Computed values

HSE06 predicts that NiCu3Al2 (P-3m1) has a formation energy per atom of 0.0 eV per atom.

PET-OMAD-S (machine-learned potential) gives VWSi2C4 (P3m1, trigonal) (remark: without LO-TO splitting) a maximum zone-center phonon frequency (no LO-TO splitting) of 795 cm-1.

r2SCAN gives AgNi3AuSn (R3m, rhombohedral) a DOS within ~0.4 eV of E_F of 1.051 states/eV per atom and a frequency of the highest optical mode at Γ in the computed cell of 308.7 cm-1.

r²SCAN+D3(BJ) predicts that SiAsS (P-1, triclinic) (+2.4% uniaxial strain along [100], other dimensions held) (remark: without LO-TO splitting) has a maximum zone-center phonon frequency (no LO-TO splitting) of 541 cm-1.

HSE06 gives Zn4STe3 (I-42m) a bulk modulus of 53 GPa.

r2SCAN gives YScN2 (P3m1, trigonal) a hole effective mass (harmonic mean over directions) of 0.405 mₑ.

r2SCAN gives BaSrZnO2Br2 (Cm) an electron band mass of 0.39 mₑ.

HSE06 predicts that RbCl2F (P4/mmm) (-0.5% uniaxial strain along [100]) has a minimum optical phonon frequency ω_min at the Γ point (imaginary modes negative) of 57.94 cm-1.

SevenNet-0 (machine-learned potential) predicts that B4N2AsP (Pm, monoclinic) (remark: doubtful: it relaxed to a cell whose proportions differ from the given one's by over 8%) has a minimum optical phonon frequency ω_min at the Γ point (imaginary modes negative) of 195.4 cm-1.

PBEsol gives NaRbTe (F-43m, cubic) a mean atomic volume of 42 Å^3/atom.

LDA+U gives pyrite-type zinc dioxide a minimum optical phonon frequency ω_min at the Γ point (imaginary modes negative) of 155.3 cm-1.

r²SCAN+rVV10 gives HfZrSe3Te (P3m1, trigonal) (+2% biaxial strain in the (0001) plane, other dimensions held) a strain energy of 8.216 meV per atom and an average of the two in-plane principal stresses (tension taken as positive) of 2.365 GPa.

r²SCAN+rVV10 gives TiNbGe (I4/mmm, tetragonal) (on the lattice of TiVGe) a DOS within ~0.2 eV of E_F of 0.435 states/eV per atom.

MACE-MPA-0 (machine-learned potential) gives TiCuB (Cmcm, orthorhombic) (-1.5% biaxial strain in the (001) plane) a minimum optical phonon frequency ω_min at the Γ point (imaginary modes negative) of 144.0 cm-1.

RPA@r²SCAN gives Pt2AlGa (P4/mmm) (remark: doubtful: the cell and its end members may not have kept one structure) an E_mix (ref. PtAl and PtGa, both Pm-3m) of 8.624 meV per atom.

r2SCAN predicts that LuSc2InN4 (Pmmm, orthorhombic) has a mean atomic volume of 12 Å^3/atom.

r²SCAN+rVV10 predicts that InFeF6 (P-1) (-1.5% uniaxial strain along [11-20]) has a largest local magnetic moment (spin contribution) of 4.184 μ_B, a strain energy of 0.377 meV per atom and a uniaxial stress (+ tensile, − compressive) of -0.636 GPa.

r2SCAN gives W3NbC2Si2 (P3m1, trigonal) a calculated VBM–CBM gap of 0.0 eV.

optB88-vdW predicts that fluorite-type strontium dichloride (Fm-3m, cubic) (-1.5% biaxial strain in the (001) plane) has a strain energy of 3.364 meV per atom and an average of the two in-plane principal stresses (tension taken as positive) of -1.287 GPa.

HSE06 gives Y2InSi (Amm2, orthorhombic) (remark: doubtful) a mean carrier speed at the Fermi energy of 4.143 10⁵ m/s.

HSE06 gives Rb2ZnF6 (Fm-3m, cubic) (on the lattice of Rb2HgF6) (remark: doubtful: the run may have ended in a false, metastable or unconverged electronic or spin state; without LO-TO splitting) a maximum zone-center phonon frequency (no LO-TO splitting) of 480 cm-1.

rVV10 gives TaPtS3Se (P3m1, trigonal) a C33 of 41.38 GPa, a C44 of 15.46 GPa and a Poisson's ratio from the Hill-averaged bulk and shear moduli of 0.252.

HSE06+BSE predicts that rock-salt strontium monosulfide (Fm-3m, cubic) has a refractive index at 589 nm including excitonic effects of 2.381. Experiment gives SrS (Fm-3m) a refractive index of 2.107 (at 589 nm, tabulated sodium D-line value).

LDA predicts that Rb2HOCl (P21/m, monoclinic) has a mean atomic volume of 22 Å^3/atom.

r2SCAN gives YPdP (P63/mmc, hexagonal) (+3% biaxial strain in the (0001) plane, other dimensions held) (remark: doubtful: the average over energy may be far from the value at the Fermi level itself, and can even change the other way) a DOS within ~0.2 eV of E_F of 0.308 states/eV per atom.

r²SCAN+D3(BJ)+SOC predicts that TaRh2B4 (Immm, orthorhombic) (+1.5% uniaxial strain along [001]) has a calculated VBM–CBM gap of 0.0 eV.

GFN1-xTB (tight binding) gives Nb2S (P4/nmm, tetragonal) (+3% uniaxial strain along [110], other dimensions held) (remark: doubtful: it relaxed to a cell whose proportions differ from the given one's by over 8%; without LO-TO splitting) a maximum zone-center phonon frequency (no LO-TO splitting) of 240 cm-1.

LDA gives LiHfIrSi (F-43m) a bulk modulus of 188 GPa.

r²SCAN+D3(BJ)-ATM gives Hg4SeS2Te (Pm, monoclinic) an E_mix (ref. Hg4S3Te and Hg4Se3Te, both Amm2) of 4.274 meV per atom.

PET-MAD-S 1.6 (machine-learned potential) gives GaAl3Sb3As (Pmm2, orthorhombic) a mean atomic volume of 28 Å^3/atom.

HSE06 gives NbTi (Cmmm, orthorhombic) (on the lattice of NbAl) a calculated VBM–CBM gap of 0.0 eV.

mBEEF predicts that CsKBe2Br6 (Cm, monoclinic) (+0.75% biaxial strain in the (100) plane) has a mean atomic volume of 34 Å^3/atom.